Simulation summary

## Hf2Pt2S2Te5Se (Cm)
PBEsol results
formation energy from the elements: -0.66 eV per atom

## orthorhombic Nb<sub>3</sub>W<sub>3</sub>Mo<sub>3</sub>Mn<sub>2</sub>Fe (Imm2)
PBEsol+DMFT results
calculated electronic band gap: 0.00 eV

## tetragonal FrLiCuPo<sub>2</sub> (I-4m2)
HSE06 results
volume: 32.9 Å³ per atom

## tetragonal KAlS<sub>2</sub> (I-42d), same cell size and shape as KAlSe<sub>2</sub>
r2SCAN results
lowest zone-centre optic mode frequency (negative when imaginary): 34.46 cm⁻¹
average high-frequency dielectric constant: 3.581
static refractive index n(0) averaged over directions: 1.892
birefringence n<sub>∥</sub> − n<sub>⊥</sub> relative to the optic axis: -0.055

## cubic Fr<sub>2</sub>NaGaF<sub>6</sub> (Fm-3m)
r2SCAN+D4+SOC results
volume: 17.0 Å³ per atom

## cubic Ti<sub>3</sub>InO (Pm-3m)
MGGAC results
mean density of states in a window of roughly ±0.4 eV centred on E<sub>F</sub>: 0.792 states/eV per atom
DOS spin polarization near E<sub>F</sub>: 21.65 %
maximum local spin moment: 0.810 μ_B

## trigonal ZrVSe<sub>3</sub>Te (P3m1)
rVV10 results
net magnetic moment μ: 0.18 μ_B/atom

## scheelite-type BaWO4 (I41/a)
PBEsol results
total (electronic + ionic) dielectric constant: 9.4
experiment: static permittivity 8.1 (scheelite, ceramic, at microwave frequency)

## AlInO2 (I4mm)
PBEsol results
G<sub>VRH</sub>: 37.47 GPa
Young's modulus (Voigt–Reuss–Hill average): 101.0 GPa
elastic stiffness coefficient c<sub>11</sub>: 160.0 GPa
elastic stiffness coefficient c<sub>12</sub>: 146.9 GPa
elastic stiffness coefficient c<sub>13</sub>: 52.45 GPa

## rhombohedral titanium nitride bromide (R-3m), uniaxial strain ε = -1% along [11-20]
HSE06+D3(BJ) results
volume: 15.3 Å³ per atom
experiment: unstrained TiNBr (Pmmn): volume 18.26 Å³/atom (diffraction)

## monoclinic YAgGe<sub>2</sub>S<sub>4</sub> (P2/m)
TM results
formation energy from the elements: -0.76 eV per atom

## tetragonal Si<sub>5</sub>GeSn<sub>4</sub> (I-4m2), at 2 GPa
HSE06 results
remark: without LO-TO splitting
highest Γ-point phonon frequency: 386 cm⁻¹

## orthorhombic Ba<sub>2</sub>Pd<sub>3</sub> (Immm)
r2SCAN results
θ<sub>D</sub>^el: 178.8 K

## cubic silver tetracyanoborate (P-43m), uniaxial strain ε = -1% along [001]
LDA results
volume: 17.9 Å³ per atom

## rhombohedral Hg<sub>5</sub>SSe<sub>3</sub>Te (R3m)
r2SCAN+rVV10 results
volume: 29.4 Å³ per atom

## hexagonal W<sub>2</sub>GeC (P6<sub>3</sub>/mmc)
PBEsol results
elastic stiffness coefficient c<sub>33</sub>: 352.6 GPa
elastic stiffness coefficient c<sub>44</sub>: 115.6 GPa
VRH Poisson's ratio: 0.348
polycrystalline longitudinal sound velocity: 5.056 km/s
transverse wave speed c<sub>T</sub> in a polycrystalline solid: 2.442 km/s
θ<sub>D</sub>^el: 346.4 K